{"formula": "3C-SiC", "sg": "F-43m", "case": "-2.4% uniaxial strain along [110]", "xc": "PET-MAD-S 1.6 (machine-learned potential)", "energy relative to the unstrained cell [meV/atom]": 8.323, "uniaxial stress, positive in tension [GPa]": -10.82}
{"formula": "cubic BaF2", "sg": "Fm-3m", "xc": "RPBE", "calculated band gap [eV]": 6.6, "expt.": "band gap = 11.0 eV (cubic fluorite)"}
{"formula": "CaC2-type BaO₂", "xc": "PBE+D3", "shear modulus (Hill average) [GPa]": 35.65, "Young's modulus (Hill average) [GPa]": 90.96, "elastic constant C11 [GPa]": 132.0, "elastic constant C12 [GPa]": 55.22, "elastic constant C13 [GPa]": 29.07}
{"formula": "Nb", "sg": "Im-3m", "case": "at 15 GPa", "xc": "LDA", "volume [Å³/atom]": 16, "expt.": "Nb (Im-3m) at ambient pressure: volume = 18.07 Å³/atom (diffraction)"}